Al₅TaTi₄ (#123) by DFT (r2SCAN) → average DOS within approximately ±0.2 eV of the Fermi level 0.721 states/eV per atom
antifluorite magnesium germanide (#225), (110) slab, slab thickness = 13.5 Å by hybrid DFT (HSE06) → theoretical band-gap energy 0.78 eV [lab value: bulk Mg2Ge (Fm-3m): band gap = 0.57 eV (optical indirect gap)]